crystal, space group, system, method, remark, top optical phonon [cm-1], observed
B19 nickel titanium, -, -, HSE, without LO-TO splitting, 275, -
Zr4CdGa, I422, +1% uniaxial strain along [110], GGA-PBEsol, without LO-TO splitting, 266, -
In2Al2AsSb3, P-4m2, in the In2Al2PSb3 lattice, GAM, without LO-TO splitting, 320, -
MnInGaTe4, I-4, -, r²SCAN, not the ground state; without LO-TO splitting, 205, -
Cu2SiTe3, Imm2, -, GGA-PBEsol, without LO-TO splitting, 344, -
IrAl5, Pmmm, (010)-plane biaxial strain: +0.8%, HSE, without LO-TO splitting, 404, -
CaBeSi2As4, I-4, -, GGA-PBEsol, without LO-TO splitting, 404, -
In2Al3P4Sb, R3m, +1% biaxial strain in the (11-20) plane, HSE, without LO-TO splitting, 444, -
WPt2, Immm, -, GGA-PBEsol, without LO-TO splitting, 190, -
CuInAl3GaO8, R3m, (0001)-plane biaxial strain: -1%, PET-MAD-S 1.6 (machine-learned potential), without LO-TO splitting, 777, -
Nb4Si3GeS4, I-42m, -, rVV10, without LO-TO splitting, 440, -
Sc2Se3, P-3m1, -, rev-vdW-DF2, without LO-TO splitting, 289, -
C15 TaCr2, -, -2% strain applied along the [111] axis, PET-OMAD-S (machine-learned potential), without LO-TO splitting, 377, -
MgInGa4S8, F-43m, "-3% strain along the [111] axis, no transverse cell relaxation", GGA-PBEsol, without LO-TO splitting, 391, -
Sr2PbO4-type cadmium orthostannate, -, under +3.6% shear between [001] and [010], r²SCAN, without LO-TO splitting, 612, -
Zn2Mg2SeTe3, R3m, "+2% uniaxial strain along [11-20], other dimensions held", PET-MAD-S 1.6 (machine-learned potential), without LO-TO splitting, 291, -
Ba2AuAs, Fm-3m, -, HSE, without LO-TO splitting, 99, -
BaRuRhP2, I-4m2, -, HSE, without LO-TO splitting, 414, -
K2AgRhH6, P-3m1, -, WC, without LO-TO splitting, 1829, -
In2AlGaSe4, I-42m, -, BEEF-vdW, without LO-TO splitting, 352, -
LiScTe2, P-3m1, -, GGA-PBEsol, without LO-TO splitting, 314, -
TaRu2In, Fm-3m, -, HSE, without LO-TO splitting, 241, -
CaAuAs, P-6m2, -, optPBE-vdW, without LO-TO splitting, 172, -
ZnO, P3m1, -2.4% biaxial strain in the (0001) plane, GGA-PBEsol, without LO-TO splitting, 568, "ZnO (P63mc): highest zone-centre phonon = 552 cm⁻¹ (the silent B1 mode, at 10 K, by inelastic neutron scattering, on a single crystal)"
PtPd3, Pm-3m, in the PtNi3 lattice, DFT-LDA, without LO-TO splitting, 383, -
CrB-type YGe, -, -3.6% strain applied along the [100] axis, optB88-vdW, without LO-TO splitting, 203, -
ScBi3Se6, R3m, -, PET-OMat-S+D3(BJ) (machine-learned potential), without LO-TO splitting, 249, -
SrAgAsO4, Cmcm, -, GGA-PBEsol, without LO-TO splitting, 801, -
CsRbAgSb, Ama2, "+3% (001) biaxial strain, out-of-plane dimension fixed", r²SCAN, without LO-TO splitting, 176, -
CdWS4, I41/a, -, vdW-DF2, doubtful: it relaxed to a cell whose proportions differ from the given one's by over 8%; without LO-TO splitting, 444, -
cubic dimagnesium silicide, -, (110)-plane biaxial strain: +3%, HSE, without LO-TO splitting, 279, "unstrained Mg2Si (Fm-3m): highest zone-centre phonon = 266.9 cm⁻¹ (300 K, infrared-active TO mode)"
MnOsAl, P4/nmm, -2% strain applied along the [100] axis, r²SCAN, without LO-TO splitting, 392, -